Compound & Space group & Case & Method & Remark & Result & experiment \\
\hline
titanium platinum selenide TiPtSe4 & P2/m, No. 10 & - & DFT-PBE & doubtful: it includes the strain energy of another functional's geometry & ΔEf -0.66 eV per atom & - \\
TiSiO4 (titanium orthosilicate) & Cmmm, No. 65 & - & WC & - & electron effective mass m* 0.82 m0 & - \\
TaWSSe3 & P3m1 & - & rev-vdW-DF2 & - & mean atomic volume 20.7 A^3/atom & - \\
TaCrN2 & P4/mmm & +1.5% biaxial strain in the (001) plane & DFT-PBEsol & - & calculated band gap 0.00 eV & - \\
LaSbRu2O6 & R3 & - & MACE-MPA-0 (machine-learned potential) & - & ΔEf -1.66 eV per atom & - \\
elpasolite Cs2NaBiF6 & - & - & PBEsol+D3(BJ) & - & hole effective mass (harmonic mean over directions) 5.464 m0 & - \\
sodium magnesium vanadium oxide NaMgVO4 & Cmcm, No. 63 & +2% uniaxial strain parallel to [001] & SCAN & - & calculated band gap 3.95 eV & - \\
InGa5NAs5 & P3m1, No. 156 & - & DFT-HSE06 & - & calculated band gap 0.00 eV & - \\
scandium lead niobium oxide ScPb2NbO6 & Pmm2, No. 25 & - & DFT-r2SCAN & doubtful & electron effective mass m* 0.99 m0 & - \\
PbSnSSe & Pmm2 & - & DFT-PBE & - & d_max from S to its first coordination shell 3.391 angstrom & - \\
tin cadmium hafnium oxide SnCd3Hf4O12 & Im-3, No. 204 & - & MACE-MPA-0 (machine-learned potential) & - & aggregate compressional wave velocity VP 5.714 km s⁻¹; isotropic aggregate VS 3.042 km s⁻¹; Debye temperature from elastic constants 429.2 K & - \\
Fe3Ni2 intermetallic & C2/m, No. 12 & - & DFT-PBE & - & magnetic moment 1.82 μB/atom & Fe0.6Ni0.4 (alloy, Fm-3m): saturation moment per atom = 1.82 μB \\
tantalum molybdenum telluride TaMoTe4 & - & nanosheet, in-plane strain: +2%, biaxial & DFT-PBE & - & density of states within about 0.2 eV of the Fermi energy 0.750 states/eV per atom; strain energy per atom 5.800 meV/atom; mean in-plane stress (σxx + σyy)/2 (negative in compression) 1.336 N/m & - \\
rubidium scandium oxide RbScO2 & P63/mmc, No. 194 & -4.5% (0001) biaxial strain & DFT-r2SCAN & - & mean atomic volume 13.5 A^3/atom & unstrained RbScO2 (P63/mmc): volume = 14.63 Å³/atom (diffraction) \\
Na3Cl2I & P-3m1, No. 164 & +2.4% equibiaxial strain in (0001), other strain components zero & DFT-PBE & without LO-TO splitting & highest optical phonon frequency at Γ 199 1/cm & - \\
ordered Mg0.4Zn0.6O & Cm, No. 8 & +2.4% equibiaxial strain in (001), other strain components zero & DFT-PBEsol & doubtful & hole effective mass (harmonic mean over directions) 0.718 m0 & - \\
barium magnesium phosphide BaMg2P2 & P-3m1, No. 164 & - & DFT-PBEsol & - & D_calc 3.362 g/cm3; average nearest-neighbor distance 2.745 angstrom; a 4.341 angstrom; length of lattice vector c 7.501 angstrom; ⟨dNN⟩ (Mg site, 4-fold coordination) 2.623 angstrom & a = 4.367 Å (powder, Guinier X-ray diffraction) \\
magnesium zinc aluminum selenide MgZnAl4Se8 & F-43m, No. 216 & - & MACE-MPA-0 (machine-learned potential) & - & mean atomic volume 22.1 A^3/atom & - \\
GeS (germanium monosulfide) & - & nanosheet, in-plane strain: -0.5%, biaxial & PET-OMat-S (machine-learned potential) & - & strain energy per atom 0.282 meV/atom; mean in-plane stress (σxx + σyy)/2 (negative in compression) -0.227 N/m & - \\
platinum palladium silicide PtPdSi & F-43m, No. 216 & - & DFT-PBEsol & - & D_calc 12.04 g/cm3; average nearest-neighbor distance 2.453 angstrom; a 5.665 angstrom; ⟨dNN⟩ (Pd site, 4-fold coordination) 2.453 angstrom & - \\
PtSTe & P3m1, No. 156 & P = 0.5 GPa & r2SCAN+D3(BJ) & - & mean atomic volume 20.6 A^3/atom & - \\
Ca3BN2Br3 & R32, No. 155 & - & DFT-PBEsol & - & hole effective mass (harmonic mean over directions) 2.663 m0 & - \\
In2Te3 (indium(III) telluride) & - & nanosheet, in-plane strain: +1%, biaxial & PBE+D2 & - & vacuum work function 5.36 eV & - \\
GeSb2Se4 & - & nanosheet, in-plane uniaxial ε = +1%, ⊥ shortest lattice translation & DFT-PBE & doubtful & electron affinity 4.81 eV & - \\
delta-AuSn & - & - & revTPSS & - & density of states within about 0.2 eV of the Fermi energy 0.319 states/eV per atom; mean magnitude of the group velocity on the Fermi surface 11.44 10⁵ m/s & - \\
zinc-blende SiGe & F-43m & - & SevenNet-l3i5 (machine-learned potential) & - & mean atomic volume 21.9 A^3/atom & - \\
GdCu3Ga7 intermetallic & R-3c, No. 167 & - & PBE+U & - & mean atomic volume 16.9 A^3/atom & - \\
yttrium indium gallium oxide YInGa2O6 & R3, No. 146 & +1% (10-10) biaxial strain & DFT-PBE & - & length of lattice vector c 14.39 angstrom; D_calc 6.003 g/cm3; average nearest-neighbor distance 2.063 angstrom; d_min(Ga–first shell) 2.003 angstrom; d_max from Ga to its first coordination shell 2.157 angstrom; ε⊥ (normal to the (10-10) plane) -0.884 % & - \\
TiSi2 & Fm-3m & - & PW91 & - & density of states within about 0.2 eV of the Fermi energy 1.093 states/eV per atom; mean magnitude of the group velocity on the Fermi surface 3.541 10⁵ m/s & - \\
MoSTe & R3m, No. 160 & - & rVV10 & - & calculated smallest direct gap 1.321 eV & - \\
scandium lutetium aluminum oxide Sc2LuAlO6 & P-6m2, No. 187 & P = 6 GPa & DFT-r2SCAN & - & mean atomic volume 11.6 A^3/atom & - \\
Cu3PAs & P-6m2, No. 187 & P = 2 GPa & DFT-PBEsol & - & a 3.765 angstrom; length of lattice vector c 6.704 angstrom; D_calc 5.984 g/cm3; average nearest-neighbor distance 2.234 angstrom; d_min(As–first shell) 2.472 angstrom; d_max from As to its first coordination shell 2.472 angstrom & - \\